First-principles data

Calculations on Pt$_{3}$Se$_{4}$Te$_{2}$ (P3m1) with rev-vdW-DF2 yield an average volume per atom of 22 Å³/atom.
Calculations on ZrAl$_{2}$ (Fd$\bar{3}$m) with DFT-PBE yield an average volume per atom of 18 Å³/atom.
With CHGNet 0.3.0 (machine-learned potential), we obtain for CuCdZn4O6 (R3) an average volume per atom of 13 Å³/atom.
With MACE-MPA-0 (machine-learned potential), we obtain for NbW$_{2}$Al$_{6}$ (C222) an average volume per atom of 16 Å³/atom.
Calculations on anatase TiO2 (I41/amd) (+1% uniaxial strain along [110]) with Buckingham (force field) yield an average volume per atom of 11 Å³/atom. Measurements on unstrained TiO2 (I41/amd) find a volume of 11.36 Å³/atom (diffraction).
Calculations on Sn$_{3}$GeO$_{8}$ (I$\bar{4}$2m) (at 15 GPa) with SevenNet-l3i5 (machine-learned potential) yield an average volume per atom of 10 Å³/atom.
With WC, we obtain for Co$_{3}$PdSi$_{4}$ (R3) (+1% biaxial strain in the (10-10) plane) an average volume per atom of 12 Å³/atom.
With MACE-MPA-0 (machine-learned potential), we obtain for Ni$_{3}$SO$_{6}$ (R3) (remark: not the ground state) an average volume per atom of 9 Å³/atom.
Calculations on ZrTi$_{2}$N$_{3}$ (P$\bar{3}$m1) with DFT-PBE yield an average volume per atom of 10 Å³/atom.
With PET-OMat-S (machine-learned potential), we obtain for Ta$_{2}$W$_{3}$CN$_{4}$ (P$\bar{6}$m2) (+2% biaxial strain in the (11-20) plane) an average volume per atom of 11 Å³/atom.
With DFT-PBE, we obtain for Au$_{2}$CuSn$_{3}$ (C2/m) (-1% uniaxial strain along [010]) an average volume per atom of 22 Å³/atom.
With PET-OMat-S (machine-learned potential), we obtain for Al2GaInP4 (P3m1, trigonal) an average volume per atom of 22 Å³/atom.